DFT results

Q: What does PBEsol give for InMn3Ti3P in Amm2 (fixed Ti3Mn3InAs cell) (remark: doubtful)?
A: The DOS within ~0.2 eV of E_F is 0.834 states/eV per atom, the spin polarisation in the vicinity of the Fermi level is -14.73 % and the largest atomic spin magnetic moment is 2.389 Bohr magnetons.

Q: What does PBEsol give for nickel disilicide (NiSi2) in Fm-3m?
A: The E_form is -0.44 eV atom⁻¹.
Experimentally, it has a formation enthalpy of -0.299 eV/atom (CaF2 type).

Task: estimate the r²SCAN result for Ta2CS in R-3m ((10-10) in-plane biaxial strain of -2.4%).
Answer: DOS within ~0.2 eV of E_F 0.376 states/eV per atom, average electron speed at the Fermi level 5.492 10⁵ m/s, strain energy 21.07 meV/atom and mean in-plane normal stress in the tension-positive convention -10.35 GPa

Task: estimate the PBE result for Pb3SnC2Ge2 in P3m1.
Answer: ρ 7.984 g/cm^3, mean distance to the closest neighbouring atom 2.518 Å, unit-cell edge length a 3.622 Å, cell length c 16.65 Å and average first-shell bond length around the Pb site 2.806 Å

Task: estimate the PBEsol result for AuSbAsCl in R3m.
Answer: unit-cell edge length a 3.805 Å, cell length c 22.58 Å, ρ 7.553 g/cm^3 and mean distance to the closest neighbouring atom 2.728 Å

Task: estimate the PBE+D3(BJ) result for ordered WSe1.5Te0.5 in P2_1/m.
Answer: hole effective mass m_h* harmonically averaged over directions 0.975 m_0 and energy relative to the Pmn21 ordering 0.813 meV/atom

Q: What does PBEsol give for ordered Mg0.25Cd0.5Zn0.25O in P3m1 (remark: without LO-TO splitting)?
A: The highest optical phonon frequency at Γ is 575 1/cm.

Task: estimate the PBE result for Ta2O5 in Pmmn (-0.5% biaxial strain in the (010) plane).
Answer: maximum distance from Ta to its first-shell neighbors 2.232 Å and out-of-plane strain ε_⊥ for the (010) orientation 0.426 %

Q: What does PBEsol give for ordered Hf0.4Zr0.2Ti0.4N in I4/mmm ((001) in-plane biaxial strain of -0.75%)?
A: The unit-cell edge length a is 3.098 Å, the cell length c is 22.13 Å, the ρ is 9.601 g/cm^3, the mean distance to the closest neighbouring atom is 2.170 Å, the shortest N–X distance (X in the first shell) is 2.139 Å and the maximum distance from N to its first-shell neighbors is 2.310 Å.

Task: estimate the GLLB-SC result for 3C-germanium carbide ((001) in-plane biaxial strain of +2%).
Answer: electron effective mass m* 0.34 m_0

Q: What does PBEsol give for an ultrathin sheet of LaLuTe6 (-2.4% in-plane biaxial strain)?
A: The DOS within ~0.2 eV of E_F is 0.192 states/eV per atom, the strain energy is 17.64 meV/atom and the avg. in-plane σ_2D (tension > 0) is -5.669 N/m.

Q: What does HSE06 give for PtTi3S8 in R-3m?
A: The calculated VBM–CBM gap is 0.85 eV.

Q: What does PBE give for MnRb5Si2 in P6_3/mmc?
A: The unit-cell edge length a is 6.301 Å and the cell length c is 20.28 Å.

Q: What does PBEsol give for InAsF4 in Cmmm (fixed AgAsF4 cell)?
A: The DOS within ~0.2 eV of E_F is 0.112 states/eV per atom.

Task: estimate the PBEsol result for Ga3Zr in I4/mmm.
Answer: volume per atom 16.9 Å3/atom
As measured, Ga3Zr (I4/mmm) has a volume of 17.21 Å³/atom (diffraction).

Q: What does PET-MAD-S 1.6 (machine-learned potential) give for AlPd2Ir2As in P4mm?
A: The elastic constant C11 is 231.0 GPa, the elastic constant C12 is 114.9 GPa, the elastic constant C13 is 134.7 GPa, the elastic constant C33 is 307.9 GPa and the elastic constant C44 is -5.66 GPa.

Task: estimate the MACE-MPA-0 (machine-learned potential) result for AlGaBaTe4 in I222.
Answer: volume per atom 36.9 Å3/atom

Task: estimate the Stillinger-Weber (force field) result for Zn4Hg2Se3Te3 in P3m1.
Answer: G_H 22.12 GPa, VRH Young's modulus 59.02 GPa, elastic constant C11 90.61 GPa, elastic constant C12 46.40 GPa, elastic constant C13 41.30 GPa and elastic constant C33 93.99 GPa

Q: What does PBE+D3(BJ) give for rock-salt BaTe in Fm-3m?
A: The E_form is -1.80 eV atom⁻¹.
Experimentally, it has a formation enthalpy of -266 kJ/mol (NaCl type (B1), 298 K).

Q: What does SCAN give for InBNP in P3m1?
A: The lowest zone-center optical phonon frequency (negative if imaginary) is 94.91 1/cm.

Q: What does LDA give for ordered Ba0.5Sr0.5Hf0.5Ti0.5O3 in Pmm2?
A: The electron effective mass m* is 0.60 m_0.

Q: What does MACE-MPA-0 (machine-learned potential) give for bismuth oxyselenide (Bi2O2Se) in I4/mmm?
A: The E_form is -1.10 eV atom⁻¹.
Experimentally, it has a formation enthalpy of -438 kJ/mol, or -0.907 eV per atom (give or take 0.035, at 298 K, from decomposition pressures).

Task: estimate the LDA result for In3PAsSb in P3m1.
Answer: volume per atom 28.7 Å3/atom

Q: What does MACE-MPA-0 (machine-learned potential) give for Ti2Nb2MoC5 in R-3m?
A: The elastic constant C44 is 213.6 GPa, the isotropic Poisson ratio (VRH) is 0.254, the aggregate compressional wave velocity V_P is 8.927 km s⁻¹, the polycrystalline transverse sound velocity is 5.127 km s⁻¹ and the elastic Debye temperature θ_D is 768.7 K.

Task: estimate the GW (G0W0@PBE) result for aluminum thiophosphate (AlPS4) in I222 ((001) in-plane biaxial strain of +2.4%).
Answer: calculated minimum vertical band gap 4.426 eV

Q: What does PBE give for GaCu2InO4 in P-3m1?
A: The incompressibility is 130 GPa.

Q: What does LDA give for TePF in P-6m2?
A: The DOS within ~0.2 eV of E_F is 0.422 states/eV per atom.

Task: estimate the rev-vdW-DF2 result for PbGe5C2 in P3m1 (1.5 GPa).
Answer: unit-cell edge length a 3.511 Å, cell length c 27.76 Å, ρ 6.660 g/cm^3, mean distance to the closest neighbouring atom 2.195 Å, shortest C–X distance (X in the first shell) 1.971 Å and maximum distance from C to its first-shell neighbors 2.218 Å

Task: estimate the HSE06@PBE result for GeHf3O8 in P2/m.
Answer: calculated VBM–CBM gap 4.08 eV

Q: What does PBEsol give for ordered In0.5Al0.5P0.5As0.5 in Pmm2 (shear strain of +4.5% between the [100] and [001] directions) (remark: doubtful)?
A: The static dielectric constant κ is 13.3.

Task: estimate the PBEsol result for AlAuSSe in Cc.
Answer: volume per atom 22.0 Å3/atom

Q: What does PBE give for ScPb2TaO6 in Pmm2 (remark: without LO-TO splitting)?
A: The highest optical phonon frequency at Γ is 721 1/cm.
Measurements on ScPb2TaO6 (Fm-3m) find a highest zone-centre phonon of 830 cm⁻¹ (Raman scattering).